crystal & symmetry & case & theory & volume [Å³ per atom] & observed \\
\hline
Cs2NaZnF6 & Fm-3m & -1% biaxial strain in the (111) plane & DFT-PBEsol & 16.2 & - \\
CaAg$_{2}$PbSSe$_{3}$ & No. 1 & pressurized to 1.5 GPa & DFT-PBEsol & 23.5 & - \\
Hg$_{3}$Zn$_{3}$Se$_{4}$Te$_{2}$ & No. 8 & +1.6% (100) biaxial strain & Stillinger-Weber (force field) & 27.7 & - \\
USbTe & No. 129 & - & DFT-PBEsol & 26.6 & volume = 28.15 Å³/atom (diffraction) \\
TiAlCu$_{3}$ & No. 166 & R$\bar{3}$m atomic arrangement with 37% mixed pairs & EAM (force field) & 14.2 & - \\
Ag$_{5}$Al$_{7}$ & No. 38 & - & DFT (r2SCAN) & 16.4 & - \\
TiMo$_{3}$Se$_{6}$Te$_{2}$ & No. 44 & +0.75% (010) biaxial strain & rev-vdW-DF2 & 22.1 & - \\
C$_{10}$H$_{8}$Br$_{2}$Cl$_{2}$As$_{2}$Pt & No. 2 & - & HSE06+D3(BJ) & 13.7 & - \\
MgCd5S4Te2 & P3m1 & - & BEEF-vdW & 29.5 & - \\
MgHgZn$_{2}$Te$_{4}$ & No. 38 & - & CHGNet 0.3.0+D3(BJ) (machine-learned potential) & 30.9 & - \\
BaSrPb2Te4 & P2/m & - & PET-MAD-S 1.6 (machine-learned potential) & 37.6 & - \\
Co$_{3}$Al$_{4}$ & No. 139 & +0.75% (001) biaxial strain & DFT-PBEsol & 12.4 & - \\
RbNa$_{2}$P & No. 59 & - & PET-OMat-S (machine-learned potential) & 30.8 & - \\
InMoIr2 & P4/mmm & - & TM & 15.6 & - \\
Na$_{2}$SeS & No. 186 & +1.6% (10$\bar{1}$0) biaxial strain & hybrid DFT (HSE06) & 24.4 & - \\
Fe$_{3}$IrN & No. 221 & - & r2SCAN-L & 11.3 & - \\
HfNi2Si2 & I4/mmm & -1% uniaxial strain along [110] & DFT-PBEsol & 13.2 & - \\
C14H18Ag2Cl4N2 & C2/m & -3% biaxial strain in the (001) plane & rVV10 & 10.7 & - \\
hafnium pentatelluride (HfTe$_{5}$) & No. 63 & - & BEEF-vdW & 36.1 & volume = 32.95 Å³/atom (diffraction) \\
La$_{4}$CoAg$_{2}$ & No. 12 & pressurized to 6 GPa & DFT-PBEsol & 23.1 & - \\
HfSc$_{3}$Zn$_{2}$Al$_{6}$ & No. 160 & - & DFT (r2SCAN) & 17.3 & - \\
HgZn$_{5}$S$_{5}$Se & No. 156 & - & revTPSS & 20.8 & - \\
In4AlAs4Sb & Imm2 & - & DFT-PBEsol & 28.2 & - \\
Te$_{3}$As$_{4}$ & No. 166 & +2.4% (0001) biaxial strain & r2SCAN+D3(BJ) & 26.0 & - \\